ordered Ni2CuIn0.5Ga0.5 (I4/mmm) was studied in PET-OMat-S (machine-learned potential), where its volume equals 13 A^3/atom.
LaScAl2O6 (Imm2) (under biaxial strain of +1.6% in the (001) plane) was studied in MACE-MPA-0 (machine-learned potential), where its volume equals 11 A^3/atom.
Within DFT (PBEsol), TaVCo2 (P21/m) is found to have a volume of 13 A^3/atom.
Within r2SCAN meta-GGA, AlBiO3 (C2/m) (under biaxial strain of -1% in the (001) plane) is found to have a volume of 12 A^3/atom.
Within r2SCAN meta-GGA, RbIF (I4/mmm) is found to have a volume of 31 A^3/atom.
Within DFT (PBEsol), Cu6MoO8 (Pm-3) is found to have a volume of 11 A^3/atom.
Within r2SCAN meta-GGA, ordered Mg0.2Cd0.6Zn0.2S0.6Se0.4 (Cm) (Cm configuration, 42% heteroatomic pairs) is found to have a volume of 25 A^3/atom.
Within DFT-LDA, Fe3Ge (Pm-3m) is found to have a volume of 11 A^3/atom. When Fe3Ge (P63/mmc) is measured, the volume is 12.21 Å³/atom (diffraction).